We ran PET-OMat-S (machine-learned potential) on FePtBi6 [C2/m] and found that its atomic volume is 29.1 Å³/atom.

When Y6Au4AlGa [Fmmm] is calculated with DFT-PBEsol, the electronic DOS in a window of about ±0.4 eV centered on the Fermi energy is 0.640 states/eV per atom.

We ran DFT-PBEsol on intermetallic Mg<sub>3</sub>Pt<sub>2</sub>In<sub>2</sub> [R-3m, no. 166] and found that its electronic DOS in a window of about ±0.2 eV centered on the Fermi energy is 0.289 states/eV per atom, its Voigt–Reuss–Hill shear modulus is 27.17 GPa, its polycrystalline Young's modulus (Hill) is 74.46 GPa, its elastic stiffness coefficient c<sub>11</sub> is 163.6 GPa, its elastic stiffness coefficient c<sub>12</sub> is 127.7 GPa and its elastic stiffness coefficient c<sub>13</sub> is 38.62 GPa.

We ran DFT-PBEsol on Cs2TeCl2Br4 [I4/mmm] and found that its electron band mass is 0.45 m_0.

When δ′-NbN (shear strain of +2.25% between the [0001] and [1-100] directions) is calculated with BLYP, the electronic DOS in a window of about ±0.2 eV centered on the Fermi energy is 0.221 states/eV per atom, the Fermi-surface average of v<sub>F</sub> is 4.099 10⁵ m/s, the energy relative to the unstrained structure is 2.963 meV per atom and the shear stress τ is 3.794 GPa.

When LiMgPtSb (lithium magnesium platinum antimonide) [F-43m, no. 216] is calculated with DFT-HSE06, the calculated band gap is 0.00 eV.

When chalcopyrite MgSiN2 [I-42d] (-1.2% biaxial strain in the (001) plane) is calculated with PET-OMAD-S (machine-learned potential), the energy relative to the unstrained structure is 1.610 meV per atom and the mean biaxial stress (tension positive) is -1.968 GPa.

We ran DFT (LDA) on W5Mo7 [P2/m] (+1% biaxial strain in the (001) plane) (remark: doubtful) and found that its electronic DOS in a window of about ±0.4 eV centered on the Fermi energy is 0.583 states/eV per atom.

We ran DFT-r2SCAN on CsRbPtH4 [I-4m2] and found that its atomic volume is 22.7 Å³/atom.

We ran DFT-r2SCAN on intermetallic MoPdPt [Cmmm, no. 65] and found that its atomic volume is 15.1 Å³/atom.

We ran PBEsol+SOC on CeNi2In [Fm-3m, cubic] (lattice fixed to that of CeAu2In) and found that its magnetization M is 0.04 μ_B/atom.

When NaAlSiS<sub>4</sub> [I-4, no. 82] (using the AgAlSiS<sub>4</sub> cell parameters) is calculated with DFT-HSE06 (remark: doubtful), the hole conductivity effective mass (directional harmonic mean) is 2.419 m_0.

We ran DFT-PBEsol on L10 FePt (at a pressure of 8 GPa) and found that its lattice parameter a is 2.656 angstrom, its c is 3.679 angstrom, its calculated density is 16.05 g/cc, its average nearest-neighbor distance is 2.629 angstrom, its shortest Fe nearest-neighbour distance is 2.629 angstrom and its longest center-to-vertex distance in the Fe coordination polyhedron is 2.656 angstrom. In the lab, FePt (P4/mmm) at ambient pressure shows a = 2.722, c = 3.7 Å. In the lab, FePt (tetraferroplatinum, tetragonal, P4/mmm) at ambient pressure shows a density of 15.16 g/cm³.

We ran optPBE-vdW on SnGe3Si6 [Imm2] and found that its heat of formation is 0.06 eV per atom.

We ran DFT (LDA) on intermetallic MnPd<sub>3</sub>Au<sub>4</sub> [Immm, no. 71] and found that its magnetization M is 0.56 μ_B/atom.

When Hg<sub>3</sub>ZnS<sub>2</sub>Se<sub>2</sub> [P3m1, no. 156] (uniaxial strain ∥ [1-100]: -0.5%) is calculated with DFT-PBEsol, the energy relative to the unstrained structure is 0.085 meV per atom and the uniaxial tensile stress (negative in compression) is -0.187 GPa.

We ran DFT-r2SCAN on intermetallic NbW<sub>7</sub> [P4/mmm, no. 123] and found that its electronic DOS in a window of about ±0.2 eV centered on the Fermi energy is 0.341 states/eV per atom.

When Nb<sub>3</sub>WPt<sub>4</sub>Si<sub>4</sub> (niobium tungsten platinum silicide) [Pm, no. 6] is calculated with DFT-r2SCAN, the average nearest-neighbor distance at the 13-coordinate W site is 2.877 angstrom.

When intermetallic WPd<sub>8</sub> [I4/mmm, no. 139] is calculated with GFN1-xTB (tight binding), the lowest zone-center optical phonon frequency (negative if imaginary) is 73.76 cm⁻¹.

When ZnO [Pm-3m] is calculated with DFT (LDA) (remark: doubtful: it includes the strain energy of another functional's geometry), the heat of formation is -0.98 eV per atom. In the lab, ZnO (P63mc) shows a formation enthalpy of -348.28 kJ/mol (298.15 K).

When intermetallic GaMnIr<sub>2</sub> [P4/mmm, no. 123] is calculated with DFT-PBEsol, the electronic DOS in a window of about ±0.2 eV centered on the Fermi energy is 0.443 states/eV per atom, the Fermi-surface average of v<sub>F</sub> is 3.039 10⁵ m/s, the spin polarisation in the vicinity of the Fermi level is 93.40 %, the Voigt–Reuss–Hill shear modulus is 87.69 GPa, the polycrystalline Young's modulus (Hill) is 236.2 GPa and the elastic stiffness coefficient c<sub>11</sub> is 409.8 GPa.

When NaGaW<sub>2</sub>O<sub>8</sub> (sodium gallium tungsten oxide) [P-3m1, no. 164] is calculated with DFT-HSE06, the heat of formation is -2.08 eV per atom.

We ran r²SCAN+D3(BJ) on C6N6S3 [P21] (at 2 GPa) and found that its electron band mass is 1.19 m_0.

We ran DFT (LDA) on Ti4Ni3 [P6/mmm] and found that its heat of formation is -0.39 eV per atom.